Computed values

According to r2SCAN+D3(BJ), Ag2ZrCl6 (R-3) (-2% biaxial strain in the (0001) plane) has a theoretical smallest direct gap of 2.957 eV. At the DD-r2SCANH level, orthorhombic CaCdZn2S4 (Amm2) shows a theoretical smallest direct gap of 3.433 eV. At the optB88-vdW level, AgSnGaF6 (P312) (-1% biaxial strain in the (11-20) plane) shows a theoretical smallest direct gap of 2.636 eV. According to RS-DDH, rhombohedral YAsO3 (R3m) has a theoretical smallest direct gap of 6.895 eV. According to TASK, monoclinic ScGaN2 (P2/m) ((100) biaxial strain, ε = -1.2%) has a theoretical smallest direct gap of 2.244 eV. At the r2SCAN level, Sr2Ta2O7 (Cmcm) (+2.25% shear strain between [100] and [001]) shows a theoretical smallest direct gap of 3.462 eV. In experiments on unstrained Sr2Ta2O7 (Cmcm), the band gap is 4.5 eV. According to evGW0@r2SCAN, SrSi2-type barium disilicide (uniaxially strained by +1.5% along [001]) (remark: doubtful) has a theoretical smallest direct gap of 0.313 eV. In the lab, BaSi2 (Pnma) shows a smallest direct gap of 1.39 eV (film, 500 nm, 295 K, direct absorption edge from photocurrent spectrum). At the GW (G₀W₀@r2SCAN) level, tetragonal scheelite bismuth vanadate shows a theoretical smallest direct gap of 3.474 eV.